Simulation summary

Compound; Symmetry; System; expt.; Functional; Result
C4F6; #166; P = 3 GPa; -; HSE06+D3; "lattice constant a 7.213 Å; lattice constant c 7.684 Å; density 2.332 g/cm³; mean distance to the nearest neighbour 1.309 Å; shortest distance from C to its first shell of neighbours 1.188 Å; longest distance from C to its first shell of neighbours 1.450 Å"
TaLaN2O; #69; -; -; HSE; "lattice constant a 7.886 Å; lattice constant b 8.002 Å; lattice constant c 8.243 Å; density 9.292 g/cm³; mean distance to the nearest neighbour 2.140 Å"
Co2CrGe; #225; -; -; GGA-PBEsol; "lattice constant a 5.658 Å; density 8.892 g/cm³; mean distance to the nearest neighbour 2.450 Å; shortest distance from Co to its first shell of neighbours 2.450 Å; longest distance from Co to its first shell of neighbours 2.450 Å"
SnPb6SSe6; #160; -; -; GGA-PBEsol; "lattice constant a 4.279 Å; lattice constant c 73.40 Å; density 7.996 g/cm³; mean distance to the nearest neighbour 3.015 Å"
MgPb2Se3; #71; +2% (001) biaxial strain; -; HSE; "lattice constant a 4.226 Å; lattice constant b 6.159 Å; lattice constant c 12.54 Å; density 6.875 g/cm³; mean distance to the nearest neighbour 2.882 Å; shortest distance from Se to its first shell of neighbours 2.785 Å"
MnAg3Se4; I-42m; spins ferromagnetic; -; GGA-PBEsol; "lattice constant a 5.849 Å; lattice constant c 11.14 Å; density 6.051 g/cm³; mean distance to the nearest neighbour 2.384 Å"
Al3B5P5As3; #156; -; -; r²SCAN; "lattice constant a 3.481 Å; lattice constant c 23.72 Å; density 3.432 g/cm³; mean distance to the nearest neighbour 2.110 Å"
C4H4O2; P21; -; a = 3.942, b = 7.11, c = 7.878 Å (single crystal, 298 K, single-crystal X-ray diffraction, on the paper's own axes); HSE06+D3; "lattice constant a 3.858 Å; lattice constant b 7.066 Å; lattice constant c 7.634 Å; density 1.368 g/cm³; mean distance to the nearest neighbour 1.124 Å; β of the conventional cell 101.3 °"
Hf2Ge; I4/mcm; +1.5% uniaxial strain along [110]; unstrained Hf2Ge (I4/mcm): a = 6.596, c = 5.291 Å (polycrystal, X-ray powder diffraction); r²SCAN; "lattice constant a 6.633 Å; lattice constant c 5.277 Å; density 12.29 g/cm³; mean distance to the nearest neighbour 2.769 Å; shortest distance from Ge to its first shell of neighbours 2.639 Å; longest distance from Ge to its first shell of neighbours 2.846 Å"
C5H10N2O6; #4; P = 4 GPa; C5H10N2O6 (P21): a = 6.641, b = 6.916, c = 9.05 Å (80 K, X-ray diffraction, on the paper's own axes); r2SCAN+D3(BJ); "lattice constant a 5.974 Å; lattice constant b 6.549 Å; lattice constant c 8.811 Å; density 1.875 g/cm³; mean distance to the nearest neighbour 1.088 Å; shortest distance from O to its first shell of neighbours 0.996 Å"
orthorhombic NiGe; -; -0.5% [001] uniaxial strain; NiGe (Pnma): a = 5.4, b = 3.45, c = 5.85 Å (powder, X-ray diffraction, on the paper's own axes); r²SCAN; "lattice constant a 5.330 Å; lattice constant b 3.441 Å; lattice constant c 5.779 Å; density 8.230 g/cm³; mean distance to the nearest neighbour 2.323 Å; shortest distance from Ni to its first shell of neighbours 2.323 Å"
In3Au2Sb2; #42; P = 4 GPa; -; GGA-PBEsol; "lattice constant a 4.607 Å; lattice constant b 4.610 Å; lattice constant c 28.48 Å; density 10.79 g/cm³; mean distance to the nearest neighbour 2.969 Å; shortest distance from Au to its first shell of neighbours 2.906 Å"
Au5CaSi2; #71; -1% [010] uniaxial strain; -; r²SCAN; "lattice constant a 4.274 Å; lattice constant b 7.065 Å; lattice constant c 10.07 Å; density 11.81 g/cm³; mean distance to the nearest neighbour 2.502 Å; shortest distance from Ca to its first shell of neighbours 3.321 Å"
Ca4Sr4Ba; #139; -; -; GGA-PBEsol; "lattice constant a 12.18 Å; lattice constant c 5.746 Å; density 2.525 g/cm³; mean distance to the nearest neighbour 4.015 Å"
PdCoZr4P2; #6; -; -; GGA-PBEsol; "lattice constant a 5.260 Å; lattice constant b 3.676 Å; lattice constant c 7.467 Å; density 7.266 g/cm³; mean distance to the nearest neighbour 2.528 Å; β of the conventional cell 110.4 °"
Pb2SiO4; #62; P = 7.5 GPa; Pb2SiO4 (phase not stated) at ambient pressure: density = 7.6 g/cm³; r²SCAN; "lattice constant a 7.159 Å; lattice constant b 5.450 Å; lattice constant c 9.873 Å; density 8.732 g/cm³; mean distance to the nearest neighbour 1.836 Å; shortest distance from O to its first shell of neighbours 1.618 Å"